Simulation summary

GGA-PBEsol gives Hg3SeTe2 (space group C2) a bulk modulus K of 31 GPa.
PET-MAD-S 1.6 (machine-learned potential) predicts that niobium copper phosphide (Nb6CuP2) (space group P-62m) has a cell volume per atom of 16.0 Å^3/atom.
GGA-PBEsol predicts that IrSbTe (space group P21/c) has a minimum optical phonon frequency ω_min at the Γ point (imaginary modes negative) of 78.25 1/cm.
r²SCAN predicts that the Au-Cu-In compound Au4Cu3In (space group I4/mmm) has a lattice parameter a of 4.152 angstrom, a lattice parameter c of 14.62 angstrom, a mass density of 14.40 g/cm³, an average nearest-neighbour interatomic distance of 2.720 angstrom, a min. In–1NN distance of 2.851 angstrom and a d_max from In to its first coordination shell of 2.936 angstrom.
r²SCAN predicts that L12 TiCo3 (space group Pm-3m) (remark: doubtful) has a cell volume per atom of 11.5 Å^3/atom. As measured, it has a volume of 11.80 Å³/atom (diffraction).
rigid-ion Morse (force field) predicts that O3-LiCrO2 (uniaxial [0001] strain of -0.8%) (remark: not the ground state) has a total energy per atom referenced to zero strain of 0.297 meV/atom and a σ_uniaxial (tensile > 0) of -1.351 GPa.
r2SCAN+D3(BJ) predicts that NbS2H (space group R3m) has a hole conductivity effective mass (directional harmonic mean) of 0.910 m0, a G_H of 38.45 GPa, a polycrystalline Young's modulus (Hill) of 95.15 GPa, a c11 of 242.6 GPa and a c12 of 75.16 GPa.
PET-OMat-S (machine-learned potential) predicts that VMo2Si3C6 (space group P3m1) has a c44 of 46.45 GPa, a Hill-averaged Poisson ratio of 0.339, a longitudinal acoustic velocity (polycrystalline average) of 7.831 km s⁻¹, a speed of sound (shear waves, polycrystal) of 3.864 km s⁻¹ and a Debye temperature from elastic constants of 573.2 K.
DFT-LDA gives C10F8 (space group P21/c) a cell volume per atom of 11.1 Å^3/atom. Experiment gives it a volume of 11.76 Å³/atom (100 K, diffraction).
r²SCAN predicts that Ta4Al2CN (space group P-31m) has a density of states within about 0.4 eV of the Fermi energy of 0.334 states/eV per atom and an energy relative to the P-3m1 ordering of 6.367 meV/atom.
evGW0@PBEsol gives magnesium lanthanum hafnium oxide (MgLa2HfO6) (space group R-3) a calculated bandgap of 8.18 eV.
HSE gives SnGeSeTe (space group Pmmm) (at 1 GPa) a calculated bandgap of 0.00 eV.
GFN1-xTB (tight binding) predicts that Ga2Al3BAs6 (space group Cm) has a cell volume per atom of 20.9 Å^3/atom.
PBE0 gives Sn2Si5C (space group I-4) (under biaxial strain of +3.6% in the (001) plane, other dimensions fixed) a calculated direct gap E_g,dir of 1.376 eV.
BLYP predicts that WAu3 (space group Pmmn) (-0.75% uniaxial strain along [010]) has a cell volume per atom of 18.2 Å^3/atom.
GGA-PBEsol predicts that Fe5Mn6Ge (space group Immm) (remark: doubtful) has a magnetization M of 0.35 μB/atom.